First-principles data

GeBi₂Se₄ (R-3m, No. 166), pressure: 1.5 GPa | rVV10 (remark: without LO-TO splitting) | highest-frequency Γ mode without LO–TO splitting 178 1/cm
MgZn4S4Se (R3m), +2% biaxial strain in the (0001) plane | PET-OMat-S (machine-learned potential) | mean atomic volume 22.0 Å3/atom
Mg₃NbIr₄ (P4/mmm, No. 123) | RPA@r²SCAN | heat of formation -0.51 eV/atom
V₄NiZn (P4/mmm, No. 123) | BEEF-vdW | heat of formation -0.05 eV/atom
LiHg₂TlS₄ (I-42m, No. 121) | DFT (r2SCAN) | heat of formation -0.51 eV/atom
CaGaAlS4 (P4/nbm) | hybrid DFT (HSE06) | theoretical minimum direct energy gap 3.756 eV
Al₄PNSb₂ (Amm2, No. 38) | DFT (PBEsol) | min. optical phonon freq. at Γ (imag. as negative) 37.83 1/cm
MgZr₄Cu (P4/mmm, No. 123) | SevenNet-l3i5 (machine-learned potential) | mean atomic volume 21.3 Å3/atom
Zn4S3Se (Pmm2) | hybrid DFT (HSE06) | mean atomic volume 20.7 Å3/atom
Ru₅Ni (P-6m2, No. 187), pressure: 20 GPa | DFT (PBEsol) | min. optical phonon freq. at Γ (imag. as negative) 90.99 1/cm
Mo₃WN₂ (Pmm2, No. 25) | PET-OMat-S (machine-learned potential) (remark: without LO-TO splitting) | highest-frequency Γ mode without LO–TO splitting 568 1/cm
Al₃GaP₂As₂ (Amm2, No. 38), uniaxial [100] strain of -0.8% | GFN1-xTB (tight binding) | strain energy per atom 0.412 meV per atom | σ (uniaxial, tension positive) -0.763 GPa
TiSi₃C₄ (R3m, No. 160) | GFN1-xTB (tight binding) | effective mass of electrons 2.20 m₀
Mg₂BiSbO₆ (R-3, No. 148) | DFT (PBEsol) (remark: doubtful) | hole eff. mass (directional harmonic avg.) 1.229 m₀
Pb₂HgSSe₂ (P3m1, No. 156) | SevenNet-0 (machine-learned potential) | mean atomic volume 35.4 Å3/atom
Fr₂RbBiH₆ (Fm-3m, No. 225) | hybrid DFT (HSE06) | heat of formation 0.06 eV/atom
MgZn3O4 (Cmcm) | DFT (PBEsol) (remark: without LO-TO splitting) | highest-frequency Γ mode without LO–TO splitting 590 1/cm
MnIrGa (I4mm, No. 107) | OFR2 (remark: not the ground state) | theoretical energy band gap 0.00 eV
ZrTiZnIn (P4mm) | HISS | N(E) within ~0.2 eV of E_F 0.747 states/eV per atom | average v_F 3.335 10⁵ m/s
ZnBi₂SnO₆ (R3, No. 146) | r²SCAN+D3(BJ)-ATM | effective mass of electrons 0.85 m₀
BaIn₂O₄ (Fd-3m, No. 227), pressure: 4.5 GPa | DFT (r2SCAN) | mean atomic volume 15.5 Å3/atom; vs experiment: BaIn2O4 (P21/c) at ambient pressure: volume = 14.68 Å³/atom (diffraction)
Cd₂Zn₃SSe₄ (R3m, No. 160), -1.5% isotropic strain within the (11-20) plane | HISS | theoretical minimum direct energy gap 2.314 eV | strain energy per atom 3.867 meV per atom | mean in-plane stress σ_∥ (positive = tensile) -1.706 GPa
c-Zr₃N₄, -1% isotropic strain within the (001) plane | hybrid DFT (HSE06) | mean atomic volume 10.8 Å3/atom; vs experiment: unstrained Zr3N4 (I-43d): volume = 10.94 Å³/atom (diffraction)
wurtzite CdTe (P63mc) | DFT (PBEsol) | mean atomic volume 34.2 Å3/atom; vs experiment: CdTe (F-43m): volume = 34.01 Å³/atom (diffraction)